First-principles data

Crystal, Symmetry, Functional, V/N [Å^3/atom], measured
beta-Si3N4, -, revPBE+D3(BJ), 10.3, volume = 10.42 Å³/atom (diffraction)
Ti8V2C3N3, P3m1, GFN1-xTB (tight binding), 10.8, -
ordered Hf0.5Zr0.5Se2, No. 11, PET-MAD-S 1.6+D3(BJ) (machine-learned potential), 22.8, -
ordered Al0.25Ga0.75N, No. 156, PET-OMat-S (machine-learned potential), 11.5, -